First-principles data

Sr3Ge2O7 (P21/c) by r2SCAN+rVV10 => volume 16.1 Å³ per atom
BiPd (P63/mmc) by DFT-r2SCAN => volume 22.7 Å³ per atom; vs experimental value: volume = 22.04 Å³/atom (diffraction)
HgAg2SiO4 (I-4) by DFT-HSE06 => volume 13.8 Å³ per atom
Sc2Li4O5 (R3m) by DFT-r2SCAN => volume 10.0 Å³ per atom
MgLa2O4 (Cmce) by DFT-HSE06 => volume 13.7 Å³ per atom
AlAsSe3 (P21) by r2SCAN+rVV10 => volume 25.5 Å³ per atom
Nb5P4 (I4/m) by DFT-r2SCAN => volume 17.9 Å³ per atom
SrTe2 (I4/mcm) by r2SCANh => volume 35.1 Å³ per atom